{"compound": "Mg2SSe", "space_group": "Pmn21", "method": "PBEsol+SOC", "theoretical direct band gap [eV]": 2.486}
{"compound": "Fe8Co5Ni3", "space_group": "P2/m", "system": "-1.6% biaxial strain in the (001) plane", "method": "PBEsol", "average DOS within approximately ±0.4 eV of the Fermi level [states/eV per atom]": 0.966, "electron spin polarization in an energy window around E_F [%]": -66.57, "largest on-site spin moment [μ_B]": 2.737}
{"compound": "HfGaN2F", "space_group": "P-6m2", "method": "r²SCAN+rVV10", "directional harmonic mean hole mass ⟨1/m_h*⟩⁻¹ [m0]": 0.326}
{"compound": "β-quartz SiO2", "method": "r²SCAN", "remark": "doubtful", "directional harmonic mean hole mass ⟨1/m_h*⟩⁻¹ [m0]": 2.971}
{"compound": "SnHfSiO6", "space_group": "P2", "system": "+2% biaxial strain in the (001) plane, other dimensions held", "method": "PBE", "remark": "doubtful", "strain energy per atom [meV/atom]": 7.568}
{"compound": "FeKF3", "space_group": "I4/mcm", "method": "PBEsol", "magnetic moment per atom [μB per atom]": 0.80}
{"compound": "Ge9Si", "space_group": "R3m", "system": "uniaxial [11-20] strain of -2%", "method": "MACE-MPA-0 (machine-learned potential)", "atomic volume [Å³ per atom]": 22.8}
{"compound": "TaZr3Hf2N6", "space_group": "P3m1", "system": "under biaxial strain of -3% in the (0001) plane", "method": "AM05", "atomic volume [Å³ per atom]": 10.9}
{"compound": "BiGaFe3Mn3", "space_group": "P-6m2", "method": "SCAN", "theoretical energy band gap [eV]": 0.00}
{"compound": "BiTe", "space_group": "P-3m1", "system": "under biaxial strain of +1.2% in the (0001) plane", "method": "PBE+D3(BJ)", "strain energy per atom [meV/atom]": 1.916, "half-trace of the in-plane stress tensor (compression negative) [GPa]": 0.753}
{"compound": "LuLaF6", "space_group": "P2/m", "system": "same cell size and shape as YLuF6", "method": "SevenNet-l3i5 (machine-learned potential)", "remark": "without LO-TO splitting", "top zone-centre optical mode [1/cm]": 519}
{"compound": "CdSc2S4", "space_group": "Aem2", "method": "HSE06", "theoretical energy band gap [eV]": 3.25, "experiment": "CdSc2S4 (spinel, Fd-3m): band gap = 2.3 eV"}
{"compound": "BiF3", "space_group": "Fm-3m", "system": "initial structure: P-43m", "method": "PBEsol", "total energy with respect to the Pnma structure [meV/atom]": 223.8}
{"compound": "Zn17Th2", "space_group": "R-3m", "system": "same cell size and shape as Th2Co17", "method": "PBEsol", "average DOS within approximately ±0.4 eV of the Fermi level [states/eV per atom]": 0.185}
{"compound": "hexagonal WC", "system": "[1-100]–[11-20] shear strain: +3.6%", "method": "r²SCAN", "remark": "without LO-TO splitting", "top zone-centre optical mode [1/cm]": 629}
{"compound": "CsCl-type GaRu", "method": "PBE", "theoretical density [g cm⁻³]": 10.21, "average nearest-neighbor distance ⟨d_NN⟩ [Å]": 2.623, "cell length a [Å]": 3.029, "average nearest-neighbor distance at the 8-coordinate Ru site [Å]": 2.623, "experiment": "a = 3.01 Å (diffraction)"}